{"formula": "Sr4Ca2SnGeSe8", "sg": "C2/m", "xc": "PBEsol", "enthalpy of formation [eV per atom]": -1.59}
{"formula": "LaPd5Al4", "sg": "P4/mmm, No. 123", "xc": "LDA", "mean density of states in a window of roughly ±0.2 eV centred on EF [states/eV per atom]": 0.364}
{"formula": "L12 FePd3", "case": "ferromagnetic", "xc": "MS1", "mean density of states in a window of roughly ±0.4 eV centred on EF [states/eV per atom]": 0.761, "spin polarization near the Fermi level [%]": -45.32, "maximum local spin moment [Bohr magnetons]": 3.460, "expt.": "FePd3 (Pm-3m): ordered moment = 2.86 μB (for Fe, ordered alloy, neutron diffraction)"}
{"formula": "BiCrF6", "sg": "R-3", "xc": "PBEsol", "volume [Å3/atom]": 15.1}
{"formula": "Zr3NbC2N2", "sg": "R-3m, No. 166", "xc": "PBEsol", "mean density of states in a window of roughly ±0.2 eV centred on EF [states/eV per atom]": 0.303}
{"formula": "K3AgH4", "sg": "Imm2, No. 44", "xc": "HLE16", "remark": "doubtful", "hole effective mass (harmonic mean over directions) [m_0]": 2.250}
{"formula": "Ba4NiSbO8", "sg": "Cmmm, No. 65", "xc": "BLYP", "remark": "doubtful: it includes the strain energy of another functional's geometry", "enthalpy of formation [eV per atom]": -2.20}
{"formula": "C2H8N6NiS2", "sg": "P21/c, No. 14", "case": "P = 4 GPa", "xc": "LDA", "remark": "doubtful", "hole effective mass (harmonic mean over directions) [m_0]": 3.949}
{"formula": "Al4TeSe5", "sg": "C2", "xc": "LDA", "enthalpy of formation [eV per atom]": -0.74}
{"formula": "CsVCl6", "sg": "F-43m, No. 216", "xc": "r2SCAN", "enthalpy of formation [eV per atom]": -1.51}
{"formula": "Zr2Pt2GaBi", "sg": "I-42d, No. 122", "xc": "HSE06", "calculated Eg^dir [eV]": 1.281, "hole effective mass (harmonic mean over directions) [m_0]": 0.432}
{"formula": "ordered Bi2S0.5Te2.5", "sg": "Cm, No. 8", "case": "[010]–[001] shear strain: +1.5%", "xc": "r2SCAN+D3(BJ)", "electron effective mass m* [m_0]": 0.17}
{"formula": "InB7P6As2", "sg": "P3m1, No. 156", "xc": "RPA@r2SCAN", "enthalpy of formation [eV per atom]": -0.33}
{"formula": "Na2Ta2Se3S", "sg": "P3m1", "xc": "MS-B86bl", "electron effective mass m* [m_0]": 0.51}
{"formula": "CoNi", "sg": "Pnma, No. 62", "xc": "r2SCAN", "enthalpy of formation [eV per atom]": -0.03}
{"formula": "Na2Zn2AsP", "sg": "P-4m2", "xc": "TPSS", "volume [Å3/atom]": 19.9}
{"formula": "Pt2NiCu9", "sg": "Cmmm, No. 65", "xc": "PET-OMat-S (machine-learned potential)", "volume [Å3/atom]": 12.4}
{"formula": "NdAlSi2", "sg": "P-3m1", "case": "+0.8% biaxial strain in the (0001) plane", "xc": "HISS", "mean density of states in a window of roughly ±0.2 eV centred on EF [states/eV per atom]": 0.254, "spin polarization near the Fermi level [%]": 0.57, "maximum local spin moment [Bohr magnetons]": 3.039, "elastic strain energy [meV atom⁻¹]": 1.360, "mean biaxial stress (tension positive) [GPa]": 1.335}
{"formula": "Hf3SnS5Se3", "sg": "P3m1, No. 156", "xc": "rev-vdW-DF2", "enthalpy of formation [eV per atom]": -1.32}
{"formula": "CoPtAs", "sg": "F-43m, No. 216", "xc": "HSE06", "remark": "doubtful: it includes the strain energy of another functional's geometry", "enthalpy of formation [eV per atom]": -0.27}
{"formula": "ordered Cd0.4Hg0.6S0.4Te0.6", "sg": "Imm2, No. 44", "case": "P = 3 GPa", "xc": "r2SCAN", "volume [Å3/atom]": 24.3}
{"formula": "Mg2Cu", "sg": "Fm-3m", "xc": "PET-OMat-S (machine-learned potential)", "volume [Å3/atom]": 20.5, "expt.": "Mg2Cu (Fddd): volume = 18.22 Å³/atom (diffraction)"}
{"formula": "LaAuO2", "sg": "Pnnm, No. 58", "case": "under biaxial strain of +1.5% in the (010) plane", "xc": "MN12-SX", "calculated electronic band gap [eV]": 3.55}
{"formula": "LuHBrI", "sg": "P3m1", "xc": "revPBE0", "remark": "doubtful: it includes the strain energy of another functional's geometry", "energy measured from that of the P-3m1 ordering with an unlike-pair fraction of 10% [meV atom⁻¹]": 0.147}
{"formula": "In4SiS3", "sg": "P2/c, No. 13", "xc": "r2SCAN", "calculated electronic band gap [eV]": 0.00}
{"formula": "ordered Sn0.25Si0.25Ge0.5", "sg": "Pmc21, No. 26", "xc": "rSCAN", "remark": "doubtful: it includes the strain energy of another functional's geometry", "enthalpy of formation [eV per atom]": 0.07}
{"formula": "Hf2Pd2SiGe3", "sg": "Amm2", "xc": "LDA", "mean density of states in a window of roughly ±0.2 eV centred on EF [states/eV per atom]": 0.288}
{"formula": "LaRuIrAsP", "sg": "Imm2, No. 44", "xc": "r2SCAN", "mean density of states in a window of roughly ±0.4 eV centred on EF [states/eV per atom]": 0.469, "relative energy vs. C2221 ordering [meV atom⁻¹]": -5.507}
{"formula": "Ta4Mn", "sg": "I4/m, No. 87", "xc": "PET-OMat-S (machine-learned potential)", "shear modulus (VRH average) [GPa]": 57.77, "E_Hill [GPa]": 158.0, "elastic stiffness coefficient c11 [GPa]": 263.7, "elastic stiffness coefficient c12 [GPa]": 156.7, "elastic stiffness coefficient c13 [GPa]": 163.2, "elastic stiffness coefficient c33 [GPa]": 294.0}
{"formula": "manganese(II) sulfide", "sg": "I-4m2, No. 119", "xc": "LDA", "net magnetic moment μ [μB/atom]": 0.00}
{"formula": "Mg2HgO3", "sg": "P2/m, No. 10", "xc": "rSCAN", "median photon energy of the optical transitions [eV]": 5.966}
{"formula": "HfCuGa", "sg": "Pnma, No. 62", "xc": "SevenNet-0 (machine-learned potential)", "volume [Å3/atom]": 16.2}